Formula & Space group & Case & expt. & Method & Remark & Result \\
\hline
ordered InAs$_{0.4}$Sb$_{0.6}$ & I$\bar{4}$m2 & (1 0 0) surface, 6.9 Å film & - & DFT-PBE & - & mean nearest-neighbour distance 2.762 Å; vertical distance between the film's topmost and bottommost nuclei 5.258 Å; min. internuclear distance 2.678 Å \\
Ge$_2$N$_2$O & Cm & neutral O vacancy (V$_{O}$), 30-atom cell & - & DFT-PBEsol & - & average displacement of first-nearest-neighbor atoms away from the defect site -0.264 Å; maximum host-atom displacement Δr$_{max}$ 0.306 Å \\
alpha-Ga$_2$O$_3$ & R$\bar{3}$c & (0001) surface, 6.7 Å film & Ga2O3 (C2/m): electron affinity 4 eV & PBE+D3(BJ) & - & EA 4.14 eV \\
Ti$_4$C$_3$N & R$\bar{3}$m & neutral N vacancy (V$_{N}$), 32-atom cell & - & DFT-r2SCAN & - & DOS near E$_F$ (about ±0.4 eV) 0.219 states/eV per atom \\
Fe2Pt3Ni & P2/m & (001) surface, 6.6 Å film & - & SevenNet-0 (machine-learned potential) & - & γ$_{surf}$ 1.53 J m⁻² \\
Al$_2$Ga$_2$GeO$_8$ & C2/m & (0 0 1) surface, 22.9 Å film & - & SevenNet-l3i5 (machine-learned potential) & - & γ$_{surf}$ 1.21 J m⁻² \\
In$_6$PAs$_5$ & P3m1 & neutral In vacancy (V$_{In}$) (site 1 of 6), 36-atom cell, from the pure elements & - & r2SCAN+D3(BJ)-ATM & doubtful: it includes the strain energy of another functional's geometry & energy of formation 3.98 eV \\
δ-AuSn & P63/mmc & - & volume 22.35 Å³/atom (diffraction) & DFT-PBE & - & volume per atom 24.1 Å^3/atom \\
ordered Cd$_{0.5}$Zn$_{0.5}$Te & P$\bar{4}$m2 & Bi substitutional on Te (Bi$_{Te}$), 25% Bi & - & DFT-r2SCAN & doubtful & cell spin magnetic moment 0.125 μB; maximum atom-resolved spin moment 0.056 μB \\
ordered Zr$_{0.5}$Ti$_{0.5}$N & R$\bar{3}$m & - & - & rSCAN & - & DOS near E$_F$ (about ±0.4 eV) 0.365 states/eV per atom \\
Sn$_2$PbBaO$_6$ & Amm2 & - & - & rev-vdW-DF2 & - & calculated max. energy gap near E$_F$ 0.607 eV; calculated HOMO-LUMO energy gap ΔE$_{HL}$ 0.607 eV \\
wurtzite CdSe & - & (10$\bar{1}$0) surface, 3.8 Å film & CdSe (wurtzite, P63mc): ionisation energy 6.62 eV (photothreshold) & DFT-HSE06 & - & IP 6.15 eV \\
ordered Mg$_{0.5}$Zn$_{0.5}$O & P3m1 & (11$\bar{2}$0) surface, 8.2 Å film & - & DFT-HSE06 & - & EA 3.12 eV \\
Al$_4$Ir$_2$Ru$_2$Mo & P3m1 & - & - & DFT-PBEsol & - & DOS near E$_F$ (about ±0.4 eV) 0.729 states/eV per atom \\
Pb6SSe5 & C2/m & - & - & MACE-MPA-0 (machine-learned potential) & - & formation energy -0.57 eV per atom \\
Cd$_3$Ni$_3$S$_4$ & Pm & - & - & SCAN & doubtful & DOS near E$_F$ (about ±0.4 eV) 0.312 states/eV per atom \\
SnNb$_3$S$_8$ & Imm2 & - & - & PBE+D3(BJ) & - & length of lattice vector a 3.389 Å; unit-cell parameter b 23.77 Å; cell parameter along the c axis 5.876 Å \\
Li$_2$F & P$\bar{3}$m1 & - & - & DFT-PBE & - & formation energy -1.87 eV per atom \\
MoSeTe & Pm & sheet, 2 layers & - & DFT (LDA) & - & DOS near E$_F$ (about ±0.2 eV) 0.265 states/eV per atom \\
K$_2$Se$_3$ & Cc & - & - & DFT-r2SCAN & - & length of lattice vector a 7.680 Å; unit-cell parameter b 10.51 Å; cell parameter along the c axis 7.674 Å \\
PbSiGe$_2$ & I$\bar{4}$2d & - & - & PET-OMAD-S (machine-learned potential) & - & elastic stiffness constant C$_{44}$ 34.33 GPa; Γ-point frequency of the computational cell's topmost phonon branch 370.3 cm⁻¹; Voigt-Reuss-Hill Poisson ratio ν$_{VRH}$ 0.290; longitudinal wave velocity of the polycrystalline aggregate 3.853 km s⁻¹; v$_t$ (polycrystal) 2.096 km s⁻¹; Debye temperature (elastic) 235.6 K \\
rutile RuO$_2$ & - & (1 0 0) surface, 8.9 Å film & - & DFT-PBE & doubtful: it includes the strain energy of another functional's geometry & γ$_{surf}$ 1.35 J m⁻² \\
Al$_{12}$NbTa$_2$Ti & Pmmm & neutral Ta-on-Al antisite defect (Ta$_{Al}$) (site 2 of 6), 32-atom cell, from the pure elements & - & DFT-PBEsol & - & energy of formation 1.02 eV \\
ordered Sn$_{0.25}$Ge$_{0.75}$C & Pm & Al substitutional on Ge (Al$_{Ge}$) (site 1 of 3), 1 in 12 & - & DFT-PBE & - & ΔE$_{sub}$ -0.90 eV \\